{"compound": "UCo2Ni2In", "space_group": "Imm2", "method": "HSE06", "density of states within about 0.2 eV of the Fermi level [states/eV per atom]": 0.402}
{"compound": "niobium disulphide", "space_group": "P63mc", "method": "PET-OMAD-S (machine-learned potential)", "remark": "doubtful: it includes the strain energy of another functional's geometry", "formation energy [eV per atom]": -1.1, "measured": "NbS2 (phase not stated): formation enthalpy = -356 kJ/mol, or -1.23 eV/atom (298.15 K)"}
{"compound": "SnMo2Se8", "space_group": "P-3m1", "method": "rVV10", "remark": "without LO-TO splitting", "highest zone-center phonon [cm⁻¹]": 314}
{"compound": "In2AlN2As", "space_group": "Cm", "method": "r2SCAN", "density of states within about 0.2 eV of the Fermi level [states/eV per atom]": 0.125}
{"compound": "Rh2RuAl4", "space_group": "R3m", "method": "HISS", "volume [Å³ per atom]": 14}
{"compound": "MnP-type vanadium monosulfide", "method": "TPSS", "calculated band gap [eV]": 0.0}
{"compound": "Ta6IrRh", "space_group": "Pm-3", "method": "AM05", "volume [Å³ per atom]": 17}
{"compound": "Y2S2Te", "space_group": "P-3m1", "method": "r2SCAN", "volume [Å³ per atom]": 27}
{"compound": "MnCoPt6Ni", "space_group": "Fmm2", "method": "r2SCAN", "magnetic moment [μB per atom]": 0.9}
{"compound": "PdIn", "space_group": "P6/mmm", "method": "MACE-MPA-0 (machine-learned potential)", "elastic Debye temperature [K]": 246.5}
{"compound": "MnNi6", "space_group": "R-3m", "method": "PBEsol", "volume [Å³ per atom]": 10}
{"compound": "C6H12Te2", "space_group": "P-1", "method": "r2SCAN+D3(BJ)", "electron effective mass [electron masses]": 2.76}
{"compound": "ferrous oxide", "space_group": "P63/mmc", "system": "spins up-up-down", "method": "PBEsol+SOC", "density of states within about 0.4 eV of the Fermi level [states/eV per atom]": 1.033, "largest spin moment on one atom [μB]": 3.388, "largest orbital moment on one atom, in size [μB]": 0.107, "energy relative to the parallel start [meV per Fe atom]": 88.43, "measured": "FeO (Fm-3m): ordered moment = 4.03 μB (for Fe, for the composition Fe₀.₉₉O, at 8 K, by neutron diffraction, on a powder)"}
{"compound": "Ta2CoCu", "space_group": "I4/mmm", "method": "HSE06", "formation energy [eV per atom]": 0.2}
{"compound": "R-niobia", "space_group": "C2/m", "system": "+2% biaxial strain in the (010) plane", "method": "TASK", "remark": "doubtful", "hole mass (harmonic mean over directions) [m_e]": 2.073}
{"compound": "HfSnPtS6", "space_group": "P312", "method": "r2SCAN+rVV10", "volume [Å³ per atom]": 22}
{"compound": "Nb6Au7", "space_group": "R-3m", "method": "PBEsol", "volume [Å³ per atom]": 17}
{"compound": "A15 Cr3Ru", "space_group": "Pm-3n", "method": "OFR2", "volume [Å³ per atom]": 12}
{"compound": "ZrTeHI", "space_group": "R3m", "method": "rev-vdW-DF2", "remark": "without LO-TO splitting", "highest zone-center phonon [cm⁻¹]": 920}
{"compound": "La4N2O3", "space_group": "C2/m", "method": "SevenNet-l3i5 (machine-learned potential)", "remark": "without LO-TO splitting", "highest zone-center phonon [cm⁻¹]": 543}
{"compound": "Co2Ag2Cu", "space_group": "R3m", "method": "MACE-MPA-0 (machine-learned potential)", "remark": "without LO-TO splitting", "highest zone-center phonon [cm⁻¹]": 209}
{"compound": "VMoB2", "space_group": "Cm", "method": "PBEsol", "volume [Å³ per atom]": 10}
{"compound": "TiCrIrZn", "space_group": "F-43m", "system": "spins tetrahedral", "method": "LDA", "magnetic moment [μB per atom]": 0.0}
{"compound": "BiAs5S2Te7", "space_group": "Cm", "method": "LDA", "remark": "doubtful: it includes the strain energy of another functional's geometry", "formation energy [eV per atom]": 0.0}